At the HSE06 level, Co2Pt2Ni3Al7 [P4/mmm] shows a formation energy of -0.74 eV/atom.
At the PBEsol level, Hf4Rh4Sb3As [P-43m] shows a formation energy of -0.96 eV/atom.
At the LDA level, C<sub>4</sub>H<sub>3</sub>P<sub>3</sub> [Pc, No. 7] (remark: doubtful: it includes the strain energy of another functional's geometry) shows a formation energy of 0.44 eV/atom.
At the PBEsol level, BaPb5O6 [C2/m] shows a formation energy of -1.29 eV/atom.
According to OFR2, ScSb (scandium antimonide) [P6<sub>3</sub>/mmc, No. 194] has a formation energy of -1.05 eV/atom. Experimentally, ScSb (Fm-3m) has a formation enthalpy of -224 kJ/mol (298 K, direct synthesis calorimetry).
At the vdW-DF2 level, Ba<sub>2</sub>IrO<sub>4</sub> [P4/mmm, No. 123] (remark: doubtful: it includes the strain energy of another functional's geometry) shows a formation energy of -2.24 eV/atom.
At the BEEF-vdW level, TiPt<sub>3</sub>Li<sub>2</sub> [Cmmm, No. 65] shows a formation energy of -0.76 eV/atom.
According to PBEsol, Ca<sub>2</sub>Ge (dicalcium germanide) [Fm-3m, No. 225] has a formation energy of -0.62 eV/atom.
At the HSE06 level, SrAu3Ga2 [P6/mmm] shows a formation energy of -0.47 eV/atom.
At the r²SCAN level, Pb<sub>2</sub>Mg<sub>6</sub>Se<sub>4</sub>Te<sub>3</sub>S [Fmm2, No. 42] shows a formation energy of -1.05 eV/atom.
According to PET-OMat-S (machine-learned potential), Fe<sub>2</sub>N (diiron nitride) [P-31m, No. 162] has a formation energy of -0.08 eV/atom. Experiment gives Fe2N (phase not stated) a formation enthalpy of -3.8 kJ/mol (298 K).
According to MACE-MPA-0 (machine-learned potential), Zr<sub>2</sub>FeCo [P4/mmm, No. 123] has a formation energy of -0.24 eV/atom.
According to r2SCAN+D3(BJ), OsP<sub>6</sub>O<sub>12</sub> [R-3, No. 148] has a formation energy of -1.52 eV/atom.
At the rVV10 level, GaNCl [C2/m, No. 12] shows a formation energy of -0.62 eV/atom.
At the r²SCAN level, BaLaO<sub>6</sub>I [P312, No. 149] shows a formation energy of -2.10 eV/atom.
At the PBEsol level, Pb<sub>2</sub>PdO<sub>3</sub> [Immm, No. 71] shows a formation energy of -0.77 eV/atom.
According to PBEsol, CoAl4Cu3 [P3m1] has a formation energy of -0.13 eV/atom.
At the MACE-MPA-0 (machine-learned potential) level, Hf<sub>2</sub>CrAg [P4/mmm, No. 123] shows a formation energy of 0.01 eV/atom.
According to PBEsol, La<sub>4</sub>Au<sub>3</sub>Ag [Pmm2, No. 25] has a formation energy of -0.65 eV/atom.
At the PET-OMat-S (machine-learned potential) level, CaMgNiGa<sub>2</sub> [P4/mmm, No. 123] shows a formation energy of -0.27 eV/atom.
According to PBEsol, Ta2N2SO [P-1] has a formation energy of -1.46 eV/atom.
According to PET-MAD-S 1.6 (machine-learned potential), MgSiCl<sub>6</sub> [R-3, No. 148] has a formation energy of -1.45 eV/atom.
According to r2SCAN+rVV10, C<sub>3</sub>H<sub>5</sub>ClN<sub>2</sub>Se [P2<sub>1</sub>/c, No. 14] has a formation energy of -0.14 eV/atom.
According to LDA, In<sub>2</sub>CS [I-42d, No. 122] has a formation energy of 0.11 eV/atom.